When CuAg7 (I4/mmm) is calculated with SevenNet-0 (machine-learned potential) (remark: doubtful), the Poisson's ratio (Voigt–Reuss–Hill average) is 0.415, the longitudinal wave speed cL in a polycrystal is 3.439 km s⁻¹, the transverse elastic wave velocity in the polycrystal is 1.310 km s⁻¹ and the θD from the mean sound velocity is 170.8 K.

When Mn₂Pt₅Co (P3m1, trigonal) ((0001)-plane biaxial strain: +1.5%) is calculated with DFT (PBEsol), the cell parameter a is 2.774 Å, the unit-cell parameter c is 17.25 Å, the volumetric mass density is 16.54 g cm⁻³, the nearest-neighbor distance averaged over all atoms is 2.596 Å, the distance from cobalt to the closest atom in its first coordination shell is 2.444 Å and the longest Co bond length in the first coordination shell is 2.774 Å.

We ran DFT (PBEsol) on ZnBi₂O₆ (C2, monoclinic) and found that its calculated band gap Eg is 0.0 eV. As measured, ZnBi2O6 (P42/mnm) has a band gap of 1.7 eV (powder, optical band gap).

We ran EAM (force field) on TiPt₇ (I4/mmm, tetragonal) and found that its G_VRH is 54.50 GPa, its E_VRH is 152.4 GPa, its elastic constant C11 is 300.5 GPa, its elastic constant C12 is 224.2 GPa, its elastic constant C13 is 223.7 GPa and its elastic constant C33 is 297.3 GPa.

When ScNi₃B₂ (P6/mmm, hexagonal) is calculated with r2SCAN meta-GGA, the wavenumber of the lowest-lying optical phonon at the Brillouin zone centre (negative if imaginary) is 152.3 cm^-1.

When Lu₃CuSiSe₇ (P6₃, hexagonal) is calculated with PET-MAD-S 1.6+D3(BJ) (machine-learned potential), the G_VRH is 25.24 GPa, the E_VRH is 66.23 GPa, the elastic constant C11 is 109.4 GPa, the elastic constant C12 is 45.20 GPa, the elastic constant C13 is 48.79 GPa and the elastic constant C33 is 57.08 GPa.

When PdNi₅Te₆Se₂ (R3m, rhombohedral) ((0001)-plane biaxial strain: +2%) is calculated with GAM, the D(E) averaged from about 0.4 eV below to about 0.4 eV above EF is 0.657 states/eV per atom.

When Ca₃In₂O₆ (I4/mmm, tetragonal) (external pressure of 12 GPa) is calculated with HSE06 hybrid DFT, the calculated Eg^dir is 3.647 eV and the 50th-percentile optical transition energy is 9.527 eV.

When Al2TeSe (P-6m2) is calculated with vdW-DF2 (remark: without LO-TO splitting), the highest Γ-point phonon frequency is 418 cm^-1.

We ran HSE06 hybrid DFT on Cs6AgAuS2 (P-6m2) and found that its calculated band gap Eg is 2.3 eV.

When LiCrS₂ (P3̄m1, trigonal) (same cell size and shape as LiCrSe₂) is calculated with r2SCAN0, the calculated band gap Eg is 3.2 eV.

We ran DFT (PBEsol) on KF₂H (R3̄m, rhombohedral) (remark: without LO-TO splitting) and found that its highest Γ-point phonon frequency is 1652 cm^-1. Measurements on KF2H (I4/mcm) find a highest zone-centre phonon of 1450 cm⁻¹ (infrared absorption between 90 and 293 K).

When CuBi₂S₄ (C2/m, monoclinic) is calculated with HSE06 hybrid DFT, the formation enthalpy is -0.2 eV atom⁻¹.

When Zr3Se2 (I4/mmm) (at 1.5 GPa) is calculated with r2SCAN+D3(BJ)-ATM, the mean atomic volume is 21 A^3/atom.

We ran MACE-MPA-0 (machine-learned potential) on Pb₄HgS₅ (R3̄m, rhombohedral) and found that its formation enthalpy is -0.4 eV atom⁻¹.

When HfWTi3C5 (R3m) (at 6 GPa) is calculated with vdW-DF2, the D(E) averaged from about 0.2 eV below to about 0.2 eV above EF is 0.261 states/eV per atom.